Simulation summary

trigonal diboron trisulfide (B$_2$S$_3$) [P3$_1$21] was studied in GGA-PBEsol, where its Debye temperature Θ$_D$ from the average sound velocity equals 410.4 K. Cs2CaZn2S4 [C2/m] (on the lattice of Cs2CaCd2S4) was studied in r²SCAN, where its Debye temperature Θ$_D$ from the average sound velocity equals 203.5 K. Within GGA-PBEsol, Hf2NbGa [Cmcm] is found to have a Debye temperature Θ$_D$ from the average sound velocity of 268.6 K. rhombohedral BiTlF$_6$ [R-3] was studied in GGA-PBEsol (remark: doubtful: it relaxed to a cell whose proportions differ from the given one's by over 8%), where its Debye temperature Θ$_D$ from the average sound velocity equals 159.4 K. ZrSeTe [C2/m] was studied in rVV10, where its Debye temperature Θ$_D$ from the average sound velocity equals 200.9 K. InGaNAs [Pmm2] was studied in PET-OMAD-S (machine-learned potential), where its Debye temperature Θ$_D$ from the average sound velocity equals 311.5 K. tetragonal AuSn$_2$Bi [P4/mmm] was studied in PET-OMat-S (machine-learned potential), where its Debye temperature Θ$_D$ from the average sound velocity equals 119.3 K. Within GGA-PBEsol, tetragonal CuAlSiO$_4$ [I-4] is found to have a Debye temperature Θ$_D$ from the average sound velocity of 466.6 K. Within r²SCAN, tetragonal SrCuO$_2$ is found to have a Debye temperature Θ$_D$ from the average sound velocity of 496.0 K. kotulskite (PdTe) [P63/mmc] was studied in GGA-PBEsol, where its Debye temperature Θ$_D$ from the average sound velocity equals 195.9 K. In experiments on it, the Debye temperature is 213 K (NiAs-type hexagonal, single crystal, calorimetric, low-temperature specific heat). orthorhombic TaCoRuAl$_5$ [Pmm2] was studied in r²SCAN, where its Debye temperature Θ$_D$ from the average sound velocity equals 400.4 K. tetragonal SrSnSe$_2$ [P4/mmm] was studied in GGA-PBEsol, where its Debye temperature Θ$_D$ from the average sound velocity equals 242.0 K. SrAsP2 [P-1] was studied in GGA-PBEsol, where its Debye temperature Θ$_D$ from the average sound velocity equals 301.2 K. Within PET-MAD-S 1.6 (machine-learned potential), orthorhombic Ga$_5$N$_2$PAs$_2$ [Imm2] is found to have a Debye temperature Θ$_D$ from the average sound velocity of 418.3 K. Within HISS+SOC, tetragonal InAsS$_4$ [I-4] is found to have a Debye temperature Θ$_D$ from the average sound velocity of 203.9 K. cubic MnRhTe [F-43m] was studied in GGA-PBEsol, where its Debye temperature Θ$_D$ from the average sound velocity equals 231.6 K. Within GGA-PBEsol, orthorhombic CoPdB$_2$ [Pmc2$_1$] is found to have a Debye temperature Θ$_D$ from the average sound velocity of 520.5 K. CdH2F4 [Fddd] was studied in HSE06, where its Debye temperature Θ$_D$ from the average sound velocity equals 333.4 K. tetragonal strontium thioaluminate (SrAl$_2$S$_4$) [I422] was studied in LDA, where its Debye temperature Θ$_D$ from the average sound velocity equals 372.6 K. tetragonal MgCuP [P4/nmm] was studied in HSE12, where its Debye temperature Θ$_D$ from the average sound velocity equals 458.6 K. Rh5Cu3 [Cmmm] was studied in HSE12s, where its Debye temperature Θ$_D$ from the average sound velocity equals 391.7 K. VMo2 [P21/m] was studied in PET-OMat-S (machine-learned potential), where its Debye temperature Θ$_D$ from the average sound velocity equals 414.3 K. Within vdW-DF2, trigonal FrCu$_3$S$_2$ [P-3m1] (remark: doubtful: it relaxed to a cell whose proportions differ from the given one's by over 8%) is found to have a Debye temperature Θ$_D$ from the average sound velocity of 126.8 K. Within PET-MAD-S 1.6+D3(BJ) (machine-learned potential), monoclinic In$_3$AlP$_2$Sb$_2$ [Cm] is found to have a Debye temperature Θ$_D$ from the average sound velocity of 255.3 K. GeSi8C [R3m] was studied in r²SCAN, where its Debye temperature Θ$_D$ from the average sound velocity equals 608.1 K. tetragonal Y$_2$Mn$_3$NiSi$_4$ [P-4m2] was studied in GGA-PBEsol, where its Debye temperature Θ$_D$ from the average sound velocity equals 508.4 K. Within r²SCAN, orthorhombic Re$_5$Ga [Cmmm] is found to have a Debye temperature Θ$_D$ from the average sound velocity of 267.4 K. Within r²SCAN, orthorhombic Na$_2$BrI [Imma] is found to have a Debye temperature Θ$_D$ from the average sound velocity of 193.1 K. orthorhombic HgCd$_2$SSe$_2$ [Imm2] was studied in HSE06, where its Debye temperature Θ$_D$ from the average sound velocity equals 184.3 K. tetragonal Sn$_5$Si$_3$ [P-4m2] was studied in GGA-PBEsol, where its Debye temperature Θ$_D$ from the average sound velocity equals 248.4 K. Within GGA-PBEsol, L12 CrPt$_3$ is found to have a Debye temperature Θ$_D$ from the average sound velocity of 341.0 K. Within GGA-PBEsol, FeSbP [Pmn21] is found to have a Debye temperature Θ$_D$ from the average sound velocity of 495.8 K.